First-principles data

Calculations on HfGa2Al3 [P-4m2] with r2SCAN yield an a-axis length of 4.028 Å, a unit-cell edge length c of 6.578 Å, a theoretical density of 6.205 g/cm³, an average nearest-neighbor distance ⟨d$_{NN}$⟩ of 2.619 Å and an average distance between Hf and its 12 nearest neighbours of 2.856 Å. Calculations on F substituting for O in SrLa2RuO6 [R-3] (1 in 24) with r2SCAN+rVV10 (remark: doubtful) yield a calculated largest eigenvalue gap in the neighborhood of the Fermi level of 1.000 eV. Calculations on a neutral Hg vacancy in Tl2HgSiSe4 [I-42m] (32-atom cell, from the pure elements) with LDA (remark: doubtful: it includes the strain energy of another functional's geometry) yield a formation energy of 1.97 eV. With PBEsol, we obtain for a neutral As vacancy in Yb4Rh7As6 [Im-3m] (34-atom cell, from the pure elements) (remark: doubtful) a formation energy of 2.55 eV. Calculations on He$_{\mathrm{i}}^{×}$ in Y$_{8}$CP$_{3}$Se$_{3}$ [R$\bar{3}$m] (simulation box of 30 atoms) with r2SCAN yield an average DOS within approximately ±0.4 eV of the Fermi level of 0.432 states/eV per atom. With LDA, we obtain for a sheet of NiI3 [R-3] (2 layers) a near-E$_{F}$ spin polarization of 74.34 % and a maximum local spin moment of 0.696 μB. Calculations on a 2D sheet of HfW$_{2}$O$_{8}$ (hafnium tungstate) [P$\bar{3}$m1] (thickness of 2 layers) with LDA yield an electron affinity (EA) of 5.34 eV. Calculations on Cd$_{4}$As$_{5}$P$_{3}$ [P1] with HSE06 yield an average distance between As and its 2 nearest neighbours of 2.350 Å. With PBEsol, we obtain for the (100) face of KFeAs [P4/nmm] (7.7 Å thick layer) a surface energy of 0.60 J/m². With PBEsol, we obtain for H$_{\mathrm{i}}^{×}$ in Zr$_{7}$C$_{2}$N$_{5}$ [C2/m] (simulation box of 42 atoms) an average DOS within approximately ±0.4 eV of the Fermi level of 0.284 states/eV per atom. Calculations on Zn$_{8}$InGa$_{3}$Mg$_{4}$ [P$\bar{1}$] with HISS yield an average DOS within approximately ±0.4 eV of the Fermi level of 0.282 states/eV per atom and an enthalpy of mixing ΔH$_{mix}$ from the C2/m end members Zn$_{2}$GaMg and Zn$_{2}$InMg of 6.094 meV per atom. Calculations on Pd$_{\mathrm{i}}^{×}$ in K$_{2}$PdF$_{6}$ (potassium hexafluoropalladate(IV)) [P$\bar{3}$m1] (simulation box of 27 atoms) with r2SCAN yield a greatest distance moved by any host atom of 1.407 Å. Calculations on the (100) face of Na$_{2}$TlPO$_{4}$ [I$\bar{4}$2m] (11.2 Å thick layer) with HSE06 yield a VBM depth below vacuum of 6.42 eV. Calculations on V$_{\mathrm{Ga}}^{×}$ (site 1 of 6) in Ga$_{3}$AlN$_{2}$Sb$_{2}$ [P1] (pure-element reservoirs, 32-atom supercell) with r2SCAN+SOC (remark: doubtful: it includes the strain energy of another functional's geometry) yield a formation energy of 0.80 eV. With r2SCAN, we obtain for Co$_{\mathrm{In}}$ in PtIn$_{2}$ [Fm$\bar{3}$m] (1 of 16 replaced) (remark: doubtful) a ΔE$_{sub}$ of 1.65 eV. With sX-LDA, we obtain for CoSbP [P2$_{1}$/c] a calculated electronic band gap of 0.00 eV. With r2SCAN, we obtain for the (010) surface of Sr2CdTeO6 [C2/m] (5.7 Å film) an electron affinity (EA) of 4.29 eV. With r2SCAN, we obtain for the (111) face of L12 VPd$_{3}$ (8.9 Å thick layer) an average nearest-neighbor distance ⟨d$_{NN}$⟩ of 2.637 Å, a slab thickness d between the centres of the outermost atoms of 6.729 Å and a closest atom–atom distance of 2.622 Å. Calculations on V$_{\mathrm{Mo}}^{×}$ (next to 1 Mo, 4 Ta and 3 W) in Ta$_{3}$W$_{2}$Mo$_{4}$ [P$\bar{3}$m1] (simulation box of 36 atoms) with r2SCAN yield an average outward displacement of the defect's nearest neighbors of -0.054 Å and a greatest distance moved by any host atom of 0.141 Å. Calculations on the (101) surface of BaMn2C2 [I4/mmm] (10.2 Å film) with PBEsol yield a work function of 3.67 eV. Calculations on v$_{\mathrm{Te}}^{×}$ (site 7 of 8) in V$_{2}$WMoTe$_{8}$ [P3m1] (pure-element reservoirs, 48-atom supercell) with SevenNet-0 (machine-learned potential) (remark: doubtful: it includes the strain energy of another functional's geometry) yield a formation energy of 0.66 eV. Calculations on Mn substituting for Zn in Cu6ZnO8 [Fm-3m] (1 in 4) with HSE06 (remark: doubtful) yield a net spin magnetization integrated over the cell of 13 μB. Calculations on La$_{\mathrm{Y}}$ (site 1 of 3) in Y$_{3}$Sc$_{2}$In$_{2}$N$_{7}$ [R3m] (1 of 9 replaced) with r2SCAN-L yield a calculated largest eigenvalue gap in the neighborhood of the Fermi level of 1.076 eV and a calculated energy gap between occupied and unoccupied states of 1.076 eV. With MACE-MPA-0 (machine-learned potential), we obtain for Ag$_{5}$Cu$_{3}$ [I4mm] a K$_{0}$ of 94 GPa. With vdW-DF-cx, we obtain for a neutral Ga-on-Bi antisite in BiGaSnTe [R3m] (28-atom cell) an average DOS within approximately ±0.4 eV of the Fermi level of 0.131 states/eV per atom. With GFN1-xTB (tight binding), we obtain for Sn$_{3}$Si$_{2}$ [Imm2] a volume of 28.5 Å³ per atom. With PET-MAD-S 1.6 (machine-learned potential), we obtain for Hf$_{\mathrm{Sc}}$ in Sc$_{2}$TiB$_{6}$ [P$\bar{3}$1m] (1 of 12 replaced) a ΔE$_{sub}$ of -0.56 eV. Calculations on Co$_{2}$ZnSi [P4/mmm] with PBEsol yield a c$_{13}$ of 178.7 GPa, a c$_{33}$ of 224.0 GPa, a c$_{44}$ of 137.4 GPa, a Poisson's ratio (Voigt–Reuss–Hill average) of 0.305, an aggregate compressional wave velocity V$_{P}$ of 6.364 km s⁻¹ and a polycrystalline transverse sound velocity of 3.369 km s⁻¹. With HSE06, we obtain for Sn substituting for P (site 4 of 4) in RuSi4P4 [P1] (1 in 24) (remark: doubtful: it includes the strain energy of another functional's geometry) a ΔE$_{sub}$ of 3.39 eV. In the lab, bulk Lu2O3 (Ia-3) shows a band gap of 5.79 eV (optical spectra). Calculations on the (0001) face of Lu$_{2}$O$_{3}$ (lutetia) [R$\bar{3}$c] (9.8 Å thick layer) with HISS yield a calculated direct band gap of 3.953 eV. With r2SCAN, we obtain for a vanadium dopant on a S site in Bi$_{2}$SO$_{6}$ [C2/c] (1 of 4 replaced) an a-axis length of 13.97 Å, a lattice constant b of 4.346 Å, a unit-cell edge length c of 8.228 Å, an avg. dopant–NN distance (4 neighbors) of 1.704 Å and a ΔV/V (per-atom volumes) of 1.263 %. Calculations on a neutral Ca-on-Pt antisite (site 3 of 4) in Ca2HfPt7P3 [I-4m2] (26-atom cell) with r2SCAN (remark: doubtful: the result may have an error that comes from the set-up or the analysis) yield an average outward displacement of the defect's nearest neighbors of 0.208 Å.